DFT results

Crystal; Symmetry; System; Theory; Remark; Result; observed
RbMnCl₂Br; I4/mcm; neutral Cl vacancy (V_Cl), supercell of 30 atoms; HSE06; -; "calculated largest eigenvalue gap in the neighborhood of the Fermi level 4.237 eV; calculated electronic gap between occupied and empty levels 0.000 eV"; -
Al₄CO₄; Cmc2₁; -; PBEsol; -; "calculated largest eigenvalue gap in the neighborhood of the Fermi level 3.768 eV; calculated electronic gap between occupied and empty levels 3.768 eV"; -
delafossite AgAlO₂; R3̄m; Rh substituting for Al (Rh_Al), 1 in every 13 substituted; B1WC; -; "calculated largest eigenvalue gap in the neighborhood of the Fermi level 2.475 eV; calculated electronic gap between occupied and empty levels 2.475 eV"; undoped AgAlO2 (3-layer polytype, R-3m): band gap = 3.2 eV (powder, diffuse reflectance)
MgO2; Pa-3; B substituting for O, 6.25% B; HSE06; -; "calculated largest eigenvalue gap in the neighborhood of the Fermi level 3.511 eV; calculated electronic gap between occupied and empty levels 0.000 eV; total spin moment per cell 1 μB; largest on-site spin moment 0.108 μB"; MgO2 (Pa-3): optical gap = 4.41 eV (nanostructure, UV-Vis absorption)
CsRbCa2Bi2; P4mm; neutral Cs-on-Rb antisite, 24-atom cell; SOGGA11-X; -; "calculated largest eigenvalue gap in the neighborhood of the Fermi level 2.879 eV; calculated electronic gap between occupied and empty levels 2.879 eV"; -
Ba₅P₄; Cmce; Te substituting for P (Te_P) (next to 1 P), 1 in every 16 substituted; r2SCAN; -; "calculated largest eigenvalue gap in the neighborhood of the Fermi level 1.209 eV; calculated electronic gap between occupied and empty levels 0.000 eV"; -
Bi₂Ti₄O₁₁; C2/m; -; PBEsol; -; "calculated largest eigenvalue gap in the neighborhood of the Fermi level 2.109 eV; calculated electronic gap between occupied and empty levels 2.109 eV"; Bi2Ti4O11 (monoclinic, C2/c): optical gap = 3.24 eV (powder, UV-Vis diffuse reflectance)
WReS₄; -; Se substituting for S (Se_S) (site 3 of 4) in a sheet, 1 in every 24 substituted; HSE06; -; "calculated largest eigenvalue gap in the neighborhood of the Fermi level 0.717 eV; calculated electronic gap between occupied and empty levels 0.563 eV"; -
Ga₅As₃Se₃; Pmm2; S substituting for As (S_As) (site 1 of 2), 1 in every 12 substituted; HSE06; -; "calculated largest eigenvalue gap in the neighborhood of the Fermi level 1.102 eV; calculated electronic gap between occupied and empty levels 0.000 eV"; undoped Ga2.5As1.5Se1.5 (alloy, sphalerite, F-43m): band gap = 1.6 eV (conductivity and Hall vs temperature)
wurtz-stannite AgCd₂GaS₄; -; Pb substituting for Ga (Pb_Ga), 1 in every 4 substituted; PBE0; doubtful; calculated largest eigenvalue gap in the neighborhood of the Fermi level 1.162 eV; undoped AgCd2GaS4 (Pmn21): band gap = 2.28 eV (single crystal, 297 K, optical absorption edge)
MgAg2TiS4; I-4; Br substituting for S, 1 in 16; TPSS; doubtful; calculated largest eigenvalue gap in the neighborhood of the Fermi level 1.243 eV; -
β-Al2TiO5; Cmcm; -; r2SCAN0; -; "calculated largest eigenvalue gap in the neighborhood of the Fermi level 5.953 eV; calculated electronic gap between occupied and empty levels 5.953 eV"; -
Sr₄SSe₃; P2/c; Te substituting for Se (Te_Se) (site 3 of 3), 1 in every 12 substituted; r2SCAN; -; "calculated largest eigenvalue gap in the neighborhood of the Fermi level 2.615 eV; calculated electronic gap between occupied and empty levels 2.615 eV"; -
Th₃N₄; R3̄m; neutral Th vacancy (V_Th) (4-fold site), supercell of 28 atoms; DD-PBE0; -; "calculated largest eigenvalue gap in the neighborhood of the Fermi level 2.309 eV; calculated electronic gap between occupied and empty levels 0.274 eV"; undoped Th3N4 (R-3m): band gap = 1.7 eV
Ga₂SSe₂; Cm; neutral Se vacancy (V_Se) (3-fold site), supercell of 30 atoms; r2SCAN; -; "calculated largest eigenvalue gap in the neighborhood of the Fermi level 0.349 eV; calculated electronic gap between occupied and empty levels 0.349 eV"; -
delafossite AgInO₂; R3̄m; Te substituting for Ag (Te_Ag), doped with 14.3% tellurium; HSE12s; doubtful: the run may have ended in a false, metastable or unconverged electronic or spin state; "calculated largest eigenvalue gap in the neighborhood of the Fermi level 0.570 eV; calculated electronic gap between occupied and empty levels 0.000 eV"; undoped AgInO2 (α, delafossite, R-3m): band gap = 1.9 eV